First-principles data

CaAu<sub>2</sub>Ge<sub>2</sub> [Fmmm, no. 69] by GGA-PBEsol => volume 20.2 Å3/atom; vs lab value: CaAu2Ge2 (I4/mmm): volume 20.08 Å³/atom (diffraction)
Rh<sub>3</sub>Pt<sub>7</sub> [C2/m, no. 12] by r²SCAN => formation energy per atom -0.02 eV atom⁻¹
MgCd<sub>4</sub>SeTe<sub>4</sub> [Cm, no. 8], neutral krypton at an interstitial site, 30-atom cell by HSE06@PBE => calculated widest DOS gap near the Fermi level E<sub>F</sub> 1.535 eV, calculated occupied-unoccupied gap 1.535 eV
BiSeBr [P6<sub>3</sub>mc, no. 186], nanosheet, 1 layer by HSE12 => calculated lowest direct band-gap energy E<sub>dir</sub> 2.841 eV; vs lab value: BiSeBr (Pnma): smallest direct gap 1.54 eV (film, room-temperature photoluminescence peak)
Cs<sub>2</sub>Ni<sub>3</sub>Te<sub>4</sub> [Fmmm, no. 69], (110) surface plane, 11.4 Å film by r²SCAN => workfunction 3.15 eV
TiCoNiZn [I-4m2, no. 119], substitutional copper impurity at the cobalt site, 1 in 8 by GGA-PBEsol => substitution energy 0.56 eV
CsSnFBr<sub>2</sub> [P2<sub>1</sub>/m, no. 11], (010) surface plane, 13.1 Å film by HSE06 (remark: doubtful: the cells may differ in a second way, such as a distortion that only some of them made, so their differences needn't come from the stated change) => electron affinity (EA) 2.02 eV
Sr2SiGeF2 [Cm] by HSE06 => ΔE<sub>mix</sub> vs. R-3m SrGeF and R-3m SrSiF 4.498 meV atom⁻¹
La<sub>2</sub>MnZnN [P4/mmm, no. 123] by LDA => density of states within about 0.4 eV of the Fermi energy 0.707 states/eV per atom, largest local spin magnetic moment μ<sub>spin</sub> 3.235 μB
TaIr [Pmma], Co substituting for Ir (site 2 of 2), 1 in 12 by SevenNet-0 (machine-learned potential) => substitution energy 1.23 eV
Pd<sub>4</sub>CoCu<sub>3</sub>O<sub>8</sub> [R-3m, no. 166] by CHGNet 0.3.0 (machine-learned potential) => Voigt–Reuss–Hill shear modulus 25.50 GPa, Hill-averaged Young's modulus 72.27 GPa, second-order elastic constant C<sub>11</sub> 153.1 GPa, second-order elastic constant C<sub>12</sub> 112.5 GPa, second-order elastic constant C<sub>13</sub> 129.1 GPa, second-order elastic constant C<sub>33</sub> 370.3 GPa
BaZnP<sub>2</sub>O<sub>7</sub> [P-1, no. 2], substitutional mercury impurity at the zinc site, 1 in 4 by WC (remark: doubtful: it includes the strain energy of another functional's geometry) => substitution energy 2.46 eV